DFT results

## rhombohedral Ti3Ir2C2 (space group R-3m)
r²SCAN results
net magnetic moment μ: 0.00 μB per atom

## ZnAl2O4 spinel (space group Fd-3m), (311) surface
r²SCAN results
remark: may be polar
specific surface energy: 1.96 J/m^2

## monoclinic ThTe3 (space group P21/m)
r2SCAN+D4 results
mean atomic volume: 36.2 Å³/atom

## trigonal BeZrN2 (space group P3m1)
r²SCAN results
mean atomic volume: 10.6 Å³/atom

## orthorhombic Na2GeO3 (space group Cmc21)
r²SCAN results
mean atomic volume: 13.7 Å³/atom
measured: volume = 13.78 Å³/atom (diffraction)

## orthorhombic Ca2Sc2O5 (space group Pnma)
HSE06 results
net magnetic moment μ: 0.00 μB per atom

## orthorhombic Nb6PbTe (space group Cmcm)
r²SCAN results
theoretical density: 8.39 g/cm3
signed distance to the hull of all other phases (positive above): 72 meV atom⁻¹
cohesive energy (E_coh): 5.52 eV/atom
electronic DOS g(E_F): 0.71 per eV per atom

## Th7Co4Ge2Si7 (space group Pm), compare: mixture
RPBE against the same mixture relaxed again results
ΔE_RPBE vs. competing-phase mixture: 26 meV atom⁻¹